PBEsol run on tetragonal GeO4Zn2 (space group I-42d, No. 122), P = 2.5 GPa finished: volume = 11.8 Å³ per atom; vs experiment: GeO4Zn2 (R-3) at ambient pressure: volume = 13.41 Å³/atom (diffraction)
r2SCAN run on tetragonal AgCuLa4Ni8Sb6 (space group I-42m, No. 121) finished: volume = 19.4 Å³ per atom
HSE06 run on tetragonal Co4Si5Ta (space group P4/mmm, No. 123) finished: volume = 11.2 Å³ per atom
rev-vdW-DF2 run on triclinic Pt2Se8SnZr (space group P1, No. 1), -2% (001) biaxial strain finished: volume = 23.1 Å³ per atom